We ran PBEsol on WMoPd4 (P4/mmm) (remark: doubtful) and found that its phonon resistivity ρph perpendicular to c at T = 300 K is 9.729 μΩ·cm, its e-ph resistivity at 300 K (I ∥ c) is 15.86 μΩ·cm, its EPC constant λ is 0.456 and its electron mean free path λ (300 K) is 7.932 nm.
When ordered Ba₀.₅Sr₀.₅PdAs (P3̄m1, no. 164) is calculated with r2SCAN, the phonon resistivity ρph perpendicular to c at T = 300 K is 24.00 μΩ·cm and the EPC constant λ is 0.602.
When LaNi₂As₂ (P3̄m1, no. 164) is calculated with r2SCAN, the phonon resistivity ρph perpendicular to c at T = 300 K is 24.16 μΩ·cm, the e-ph resistivity at 300 K (I ∥ c) is 28.87 μΩ·cm, the EPC constant λ is 0.357 and the electron mean free path λ (300 K) is 6.387 nm.
We ran r2SCAN on SrNi₂B₂N (I4/mmm, no. 139) and found that its phonon resistivity ρph perpendicular to c at T = 300 K is 40.09 μΩ·cm, its e-ph resistivity at 300 K (I ∥ c) is 49.03 μΩ·cm, its EPC constant λ is 1.034 and its electron mean free path λ (300 K) is 3.642 nm.
When Ba2Zn2GeSn (P-6m2) is calculated with PBEsol (remark: doubtful), the phonon resistivity ρph perpendicular to c at T = 300 K is 48.52 μΩ·cm, the e-ph resistivity at 300 K (I ∥ c) is 186.3 μΩ·cm, the EPC constant λ is 0.226 and the electron mean free path λ (300 K) is 8.337 nm.
When CaLaIr (I4mm, no. 107) (on the lattice of CaLaNi) is calculated with PBEsol, the phonon resistivity ρph perpendicular to c at T = 300 K is 23.42 μΩ·cm, the e-ph resistivity at 300 K (I ∥ c) is 121.2 μΩ·cm, the EPC constant λ is 0.253 and the electron mean free path λ (300 K) is 11.56 nm.
When MgScAu2 (P63/mmc) is calculated with r2SCAN, the phonon resistivity ρph perpendicular to c at T = 300 K is 22.55 μΩ·cm, the e-ph resistivity at 300 K (I ∥ c) is 28.90 μΩ·cm, the EPC constant λ is 0.378 and the electron mean free path λ (300 K) is 5.889 nm.
We ran r2SCAN on SrAgSi₃ (I4mm, no. 107) and found that its phonon resistivity ρph perpendicular to c at T = 300 K is 18.40 μΩ·cm, its e-ph resistivity at 300 K (I ∥ c) is 94.70 μΩ·cm, its EPC constant λ is 0.585 and its electron mean free path λ (300 K) is 7.886 nm.
When Pd₂AuAl (P4/mmm, no. 123) is calculated with r2SCAN, the phonon resistivity ρph perpendicular to c at T = 300 K is 6.385 μΩ·cm, the e-ph resistivity at 300 K (I ∥ c) is 5.596 μΩ·cm, the EPC constant λ is 0.227 and the electron mean free path λ (300 K) is 19.73 nm.
We ran PBEsol on Li₅Ga₄ (P3̄m1, no. 164) and found that its phonon resistivity ρph perpendicular to c at T = 300 K is 12.12 μΩ·cm, its e-ph resistivity at 300 K (I ∥ c) is 11.64 μΩ·cm, its EPC constant λ is 0.265 and its electron mean free path λ (300 K) is 17.66 nm.
When MgYCu₂ (P4/mmm, no. 123) is calculated with r2SCAN, the phonon resistivity ρph perpendicular to c at T = 300 K is 19.54 μΩ·cm, the e-ph resistivity at 300 K (I ∥ c) is 16.05 μΩ·cm, the EPC constant λ is 0.512 and the electron mean free path λ (300 K) is 6.162 nm.
When IrCu7 (P4/mmm) is calculated with r2SCAN, the phonon resistivity ρph perpendicular to c at T = 300 K is 6.793 μΩ·cm, the e-ph resistivity at 300 K (I ∥ c) is 6.577 μΩ·cm, the EPC constant λ is 0.166 and the electron mean free path λ (300 K) is 17.72 nm.
We ran PBEsol on RbCd₅ (P6/mmm, no. 191) (on the lattice of RbAu5) and found that its phonon resistivity ρph perpendicular to c at T = 300 K is 30.36 μΩ·cm, its e-ph resistivity at 300 K (I ∥ c) is 11.48 μΩ·cm, its EPC constant λ is 0.590 and its electron mean free path λ (300 K) is 7.606 nm.
We ran r2SCAN on NiNbP₂ (P6₃/mmc, no. 194) (on the lattice of NiMoP2) and found that its phonon resistivity ρph perpendicular to c at T = 300 K is 19.90 μΩ·cm, its e-ph resistivity at 300 K (I ∥ c) is 8.738 μΩ·cm, its EPC constant λ is 0.301 and its electron mean free path λ (300 K) is 10.32 nm.
We ran r2SCAN on HfSi₂ (P6₄22, no. 181) and found that its phonon resistivity ρph perpendicular to c at T = 300 K is 15.25 μΩ·cm, its e-ph resistivity at 300 K (I ∥ c) is 20.64 μΩ·cm, its EPC constant λ is 0.437 and its electron mean free path λ (300 K) is 8.328 nm. As measured, HfSi2 (Cmcm) has a resistivity of 50 μΩ cm (295 K) and a resistivity of 62 μΩ cm (bulk material, depends strongly on preparation).
We ran PBEsol on SrCu2SiAs (I4mm) (on the lattice of SrPd2SiAs) and found that its phonon resistivity ρph perpendicular to c at T = 300 K is 24.96 μΩ·cm, its e-ph resistivity at 300 K (I ∥ c) is 24.02 μΩ·cm, its EPC constant λ is 0.414 and its electron mean free path λ (300 K) is 8.106 nm.